Calculated properties

## HfMo2O8 [P4/nnc, no. 126]
HSE06 results
calculated band gap: 4.53 eV

## Zr2TiPb2C2 [P-3m1, no. 164]
r2SCAN results
energy of formation: -0.63 eV per atom

## Hf2W3Ru [R-3m]
r2SCAN results
bulk modulus: 235 GPa

## La2W2O9 [P-1]
r2SCAN results
bulk modulus: 103 GPa

## CdZnSeS [I212121]
r2SCAN+rVV10 results
shear modulus: 22 GPa
Young's modulus: 60 GPa

## FeIrSn [F-43m, no. 216], elements: metals
r2SCAN results
energy of the cheapest swap of two unlike atoms: 1.15 eV

## Co2Ir5Zn(10-10) surface [P-6m2, no. 187], slab: large
r2SCAN results
adsorption energy of N by r2SCAN: -0.44 eV
adsorption energy of O by r2SCAN: 0.10 eV
adsorption energy of N less that of O by r2SCAN: -0.54 eV

## 3R-NbS2 [R3m, no. 160]
r2SCAN+D4 results
largest atomic moment: 0.44 μB
magnetisation: 0.00 T
lead of parallel spins over the best other order: -8 meV per magnetic atom

## normal spinel Mg2SnO4 [Fd-3m, no. 227]
HSEsol results
energy of formation: -2.38 eV per atom

## Ca5Cu2Ga2As4S2 [P63mc]
r2SCAN+rVV10 results
net moment: 0.00 μB per atom

## PbLu6Bi9Te24 [R3m, no. 160]
r2SCAN+rVV10 results
volume: 34.0 Å³ per atom

## Cs6RhPd23Te12(001) surface [Cm, no. 8]
BEEF-vdW, on RPBE's structures results
remark: relaxed again to a volume 8% larger than its try's
adsorption energy of H by BEEF-vdW: 0.05 eV

## Ga3Al2O6(AsO4) [R-3]
r2SCAN results
volume: 10.1 Å³ per atom

## Pt6ZnAl(112) surface [P4/mmm, no. 123]
RPBE results
adsorption energy of H by RPBE: -0.39 eV
adsorption energy of OH by RPBE: 0.12 eV
adsorption energy of H less that of OH by RPBE: -0.51 eV

## Na8Sn4O11 [P1, no. 1]
HSE06 results
calculated band gap with spin-orbit coupling: 2.18 eV

## LaHfTaW2MoS10(010) surface [P2_1/m, no. 11]
r2SCAN+rVV10 results
semilocal ionisation energy: 2.65 eV
semilocal electron affinity: 1.90 eV

## CsCl-type LuIr
r2SCAN results
energy of formation: -0.99 eV per atom
measured: formation enthalpy = -0.886 eV/atom (298 K, high temperature calorimetry)

## As2Te3 [P-3c1]
HSE06 results
calculated least direct gap: 0.83 eV
measured: As2Te3 (monoclinic, C2/m): band gap = 1.0 eV (0 K)

## NiIrSi2(101) surface [Pmn2_1, no. 31], sites: 1
RPA, on RPBE's structures results
adsorption energy of H in the RPA: -0.76 eV

## Hg2GaSn [I-42d]
r2SCAN+rVV10 results
energy of formation: 0.11 eV per atom

## α-YAl3
r2SCAN results
energy of formation: -0.48 eV per atom
measured: formation enthalpy = -185.6 kJ/mol, or -0.4809 eV/atom (Calvet calorimetry)

## PrMo6S8 [R-3]
r2SCAN results
shear modulus: 48 GPa
Young's modulus: 122 GPa

## K2MgS2 [Ibam, no. 72]
derived from HSE06, and from the study of self-trapping (r2SCAN, with the carrier's self-interaction removed), with any spin-orbit correction results
calculated band gap, with any spin-orbit shift, less the depth of the self-trapped hole's level: 2.81 eV

## LaDyO2Cl2(102) surface [P4mm, no. 99]
r2SCAN+rVV10 results
surface energy: 0.82 J/m²